Computed values

formula; space group; case; measured; method; remark; result
TiSnS2Se2; Pm; at p = 6 GPa; -; PBEsol+SOC; -; theoretical bandgap 0.00 eV
trigonal AgC2N3; P3121; +3% uniaxial strain along [1-100]; -; r²SCAN; -; "density 3.328 g cm⁻³; average nearest-neighbour interatomic distance 1.334 Å; shortest N–neighbor distance in the first coordination shell 1.167 Å; longest N bond length in the first coordination shell 1.283 Å; mean transverse normal strain -0.906 %"
MgAs2O6; P-31m; -2.4% strain applied along the [11-20] axis; -; HSE; -; "unit cell dimension c 4.580 Å; density 5.073 g cm⁻³; average nearest-neighbour interatomic distance 1.839 Å; shortest O–neighbor distance in the first coordination shell 1.800 Å; longest O bond length in the first coordination shell 1.825 Å; mean transverse normal strain 0.677 %"
Sc2RuAl; Fm-3m; using the Sc2RuCo cell parameters; -; MS2; -; "near-Fermi-level density of states (DOS, window half-width ≈ 0.2 eV) 0.497 states/eV per atom; mean Fermi speed 4.627 10⁵ m/s"
NaKPdH2; I4mm; -; -; PET-OMAD-S (machine-learned potential); -; "Voigt–Reuss–Hill shear modulus 15.35 GPa; E_Hill 36.19 GPa; C11 33.63 GPa; C12 15.30 GPa; C13 9.10 GPa; C33 35.07 GPa"
Sr6Ca2N4Se; R3m; +1.6% isotropic strain within the (0001) plane; -; HSE; without LO-TO splitting; top zone-centre optical mode 430 cm-1
Ti4Ru3Ag; Pmmm; -; -; r2SCAN+D3(BJ)-ATM+SOC; -; ΔEf -0.53 eV atom⁻¹
Mo2RuCu; Fm-3m; -; -; LDA; -; lowest ω_opt(Γ) (< 0 if imaginary) -122.0 cm-1
Sc4In3N7; Immm; -; -; r²SCAN; -; cell volume per atom 11.9 Å³/atom
CsH2N; Cm; +2% isotropic strain within the (100) plane; -; GGA-PBEsol; -; "lowest ω_opt(Γ) (< 0 if imaginary) 24.09 cm-1; average ε∞ 2.937; n_avg (long-wavelength limit, mean over directions) 1.714"
Ti4AuC2S; P-6m2; using the V4AuC2S cell parameters; -; GGA-PBEsol; -; near-Fermi-level density of states (DOS, window half-width ≈ 0.2 eV) 0.563 states/eV per atom
sphalerite-type CdSe; -; +1% isotropic strain within the (110) plane; unstrained CdSe (zincblende, F-43m): zone-centre TO phonon 169 cm⁻¹ (300 K); r²SCAN; without LO-TO splitting; top zone-centre optical mode 162 cm-1
PdPbF6; R-3m; -; -; PBEsol0; -; theoretical lowest direct band-gap energy E_dir 4.285 eV
Y3CoAl3Si2; P-62m; -; -; HSE; -; cell volume per atom 18.7 Å³/atom
In2O3; Pbcn; -3% biaxial strain in the (010) plane; In2O3 (Ia-3): highest zone-centre phonon 636 cm⁻¹ (at 10 K, by Raman spectroscopy, on a single crystal); r²SCAN; without LO-TO splitting; top zone-centre optical mode 652 cm-1
RuPSe; P21/c; +2.25% (001) biaxial strain, out-of-plane dimension fixed; -; PET-OMat-S (machine-learned potential); -; "strain energy 20.21 meV/atom; half-trace of the in-plane stress tensor (compression negative) 8.093 GPa"
Na2CsNbO4; I-42m; -; -; MACE-MPA-0 (machine-learned potential); -; "Voigt–Reuss–Hill shear modulus 16.45 GPa; E_Hill 42.59 GPa; C11 65.97 GPa; C12 25.00 GPa; C13 23.73 GPa; C33 42.04 GPa"
FeIr2Rh; I-4m2; at p = 4 GPa; -; rev-vdW-DF2; -; theoretical bandgap 0.00 eV
Ni4NbV3; I4/mmm; -; -; GGA-PBEsol; -; theoretical bandgap 0.00 eV
Mg2LaCu; F-43m; -; -; vdW-DF2; -; "near-Fermi-level density of states (DOS, window half-width ≈ 0.2 eV) 0.515 states/eV per atom; mean Fermi speed 3.566 10⁵ m/s"
In4PAs2Sb; I-4; -; -; PBEsol0; -; theoretical bandgap 0.90 eV
Ge4C; R3m; +3% isotropic strain within the (0001) plane; -; r²SCAN; -; "near-Fermi-level density of states (DOS, window half-width ≈ 0.2 eV) 0.093 states/eV per atom; strain energy 19.48 meV/atom; half-trace of the in-plane stress tensor (compression negative) 5.346 GPa"
Rb2CaCl2I2; I4/mmm; at 4.5 GPa; -; MACE-MPA-0 (machine-learned potential); -; cell volume per atom 32.7 Å³/atom
CaSc2Ru; P4/mmm; -; -; GGA-PBEsol; without LO-TO splitting; top zone-centre optical mode 282 cm-1
Zn6S3TeSe2; C2; -; -; r²SCAN; -; ε(0) 9.4
Co2AlSi; Fm-3m; +1.6% isotropic strain within the (110) plane; -; HISS; -; theoretical bandgap 0.00 eV
Sb4Al4NAs7; R3m; -; -; LDA; -; near-Fermi-level density of states (DOS, window half-width ≈ 0.4 eV) 0.359 states/eV per atom
MoSeTe; P-3m1; using the ZrSeTe cell parameters; -; LDA; -; "near-Fermi-level density of states (DOS, window half-width ≈ 0.2 eV) 0.603 states/eV per atom; maximum local spin moment 0.000 Bohr magnetons"
Ba2CoAl; R3m; -; -; GGA-PBEsol; -; bulk modulus B0 17 GPa
face-centered cubic Ir; -; -1.5% strain applied along the [111] axis; -; MEAM (force field); -; "strain energy 6.638 meV/atom; uniaxial tensile stress (negative in compression) -10.07 GPa"
La2Ge2Se; R-3m; at p = 8 GPa; -; PET-OMAD-S (machine-learned potential); -; cell volume per atom 22.8 Å³/atom
AlInSi2O7; C2; -; -; r2SCAN-L; -; me* 0.46 mₑ